First-principles data

Sr3PbSe4 (I-43m) was studied in hybrid DFT (HSE06), where its computed band gap equals 3.14 eV.
AlPO4 (R-3) was studied in hybrid DFT (HSE06), where its computed band gap equals 7.31 eV. Experiment gives AlPO4 (phase not stated) an optical gap of 8.1 eV.
Au2W2Ta3 (I4/mmm) was studied in DFT (r2SCAN), where its computed band gap equals 0.00 eV.
Within hybrid DFT (HSE06), Ca3Mg3Te2O12 (P1) is found to have a computed band gap of 5.13 eV.
BeSiO3 (R-3c) was studied in hybrid DFT (HSE06), where its computed band gap equals 8.25 eV.
FeSb2 (Pnnm) was studied in hybrid DFT (HSE06), where its computed band gap equals 0.00 eV. Experimentally, it has a band gap of 0.03 eV (orthorhombic marcasite-type, single crystal, 10 K, infrared reflectivity).
Cr2Cu2Ba5O7Te2 (I4/mmm) was studied in hybrid DFT (HSE06), where its computed band gap equals 1.04 eV.
Within r2SCANh, Al4CO4 (P21) is found to have a computed band gap of 3.62 eV.
Within hybrid DFT (HSE06), Ge2B2O5 (C2/c) is found to have a computed band gap of 4.44 eV.
Within hybrid DFT (HSE06), Bi2CaO4 (I4/mmm) is found to have a computed band gap of 1.57 eV.
Within r2SCAN+rVV10, GaLa3Se6 (Cmc21) is found to have a computed band gap of 2.07 eV.
Ti2MnO5 (Pbam) was studied in hybrid DFT (HSE06), where its computed band gap equals 3.08 eV.
Within DD-r2SCANH with spin-orbit coupling, Be2GeSiN4 (I-4) is found to have a computed band gap of 5.57 eV.
Within hybrid DFT (HSE06), MgTa2O6 (P321) is found to have a computed band gap of 5.13 eV. As measured, MgTa2O6 (P42/mnm) has a band gap of 4.28 eV (absorption edge in optical transmission).
Pd2Mg21Ca11Li2O36 (Cm) was studied in PBE0, where its computed band gap equals 2.76 eV.
Within hybrid DFT (HSE06), SbAsO4 (C2221) is found to have a computed band gap of 4.39 eV.